Computed values

Q: What does B1WC give for O in Cmcm, No. 63?
A: The calculated direct band gap is 2.406 eV.

Q: What does rVV10 give for SnCl3 in C2/m (at 2 GPa) (remark: doubtful: the cells may differ in a second way, such as a distortion that only some of them made, so their differences needn't come from the stated change)?
A: The calculated direct band gap is 1.899 eV.

As measured, AgAlSe2 (I-42d) has a band gap of 2.55 eV.
Task: estimate the PBE0 result for AgAlSe2 in P3m1.
Answer: calculated direct band gap 2.693 eV

Task: estimate the DD-RSH-CAM result for TiZrS6 in Pm, No. 6 (+3.6% shear strain between [010] and [001]).
Answer: calculated direct band gap 1.671 eV

Measurements on GaP (zincblende, F-43m) find a smallest direct gap of 2.78 eV (300 K).
Q: What does HSE06 give for GaP in P42/mnm?
A: The calculated direct band gap is 2.113 eV.

Task: estimate the DD-r²SCANH result for GaLiCs2F6 in Fm-3m, No. 225.
Answer: calculated direct band gap 11.64 eV

Q: What does HISS give for PbZnP2 in I-42d, No. 122 (+3% biaxial strain in the (001) plane)?
A: The calculated direct band gap is 0.711 eV, the energy difference ΔE with respect to the unstrained lattice is 13.89 meV atom⁻¹ and the average in-plane stress (σ_xx + σ_yy)/2 (tensile > 0) is 3.189 GPa.

Task: estimate the evGW0@r²SCAN result for Zn2BeS2Se in P3m1, No. 156.
Answer: calculated direct band gap 3.604 eV

Q: What does DD-r²SCANH+SOC give for Hg2CdMgSe4 in Pm, No. 6?
A: The calculated direct band gap is 1.243 eV.

Task: estimate the PBEsol result for Cd2Mg2SeTe3 in P3m1 (+1.5% shear strain between [1-100] and [11-20]).
Answer: calculated direct band gap 1.134 eV

Q: What does r2SCAN give for SnTiHfO6 in P312, No. 149?
A: The calculated direct band gap is 3.002 eV.

Experimentally, ZnMgO2 (alloy, P63mc) has a band gap of 4.5 eV (film).
Task: estimate the PBEsol result for ZnMgO2 in P4/mmm, No. 123.
Answer: calculated direct band gap 2.819 eV

In experiments on BN (hexagonal (h-BN), P63/mmc), the smallest direct gap is 6.45 eV (film, doped, 300 K, photocurrent excitation spectroscopy).
Task: estimate the r²SCANh result for BN in P-6m2, No. 187.
Answer: calculated direct band gap 5.849 eV

Experiment gives unstrained Sc2O3 (cubic, Ia-3) a band gap of 6.0 eV.
Q: What does PBEsol give for monoclinic Sc2O3 (+1.5% uniaxial strain along [001])?
A: The calculated direct band gap is 3.762 eV.

Q: What does PBEsol give for AlGaPSb in P3m1, No. 156?
A: The calculated direct band gap is 0.245 eV.

Task: estimate the DD-RSH-CAM result for K3RbS2 in P-4m2, No. 115.
Answer: calculated direct band gap 4.442 eV

Task: estimate the r²SCAN+rVV10 result for HgGeS in P3m1 (+1.2% biaxial strain in the (0001) plane).
Answer: calculated direct band gap 1.638 eV

Q: What does evGW@r²SCAN give for NBrCl in P-1 (+2.4% biaxial strain in the (100) plane)?
A: The calculated direct band gap is 5.528 eV.

Task: estimate the HSE06 result for BiLiSr in P63/mmc, No. 194.
Answer: calculated direct band gap 1.212 eV and directional harmonic mean hole mass ⟨1/m_h*⟩⁻¹ 0.144 m_e

Task: estimate the GW (G₀W₀@r²SCAN) result for PdTeO3 in P21/m, No. 11 (+1% biaxial strain in the (001) plane).
Answer: calculated direct band gap 2.242 eV

Task: estimate the HSE06 result for In2Si2O7 in P21/c, No. 14.
Answer: calculated direct band gap 4.749 eV

Q: What does SCAN+rVV10 give for KAs4O6I in P6/mmm, No. 191?
A: The calculated direct band gap is 3.411 eV.

Task: estimate the HSE06 result for Zn3Hg2Se4Te in R3m, No. 160 (+0.5% biaxial strain in the (0001) plane).
Answer: calculated direct band gap 0.664 eV, energy difference ΔE with respect to the unstrained lattice 0.405 meV atom⁻¹ and average in-plane stress (σ_xx + σ_yy)/2 (tensile > 0) 0.484 GPa

Task: estimate the HSE06 result for Al2MgO4 spinel in Fd-3m, No. 227 (-1% uniaxial strain along [110]).
Answer: calculated direct band gap 7.203 eV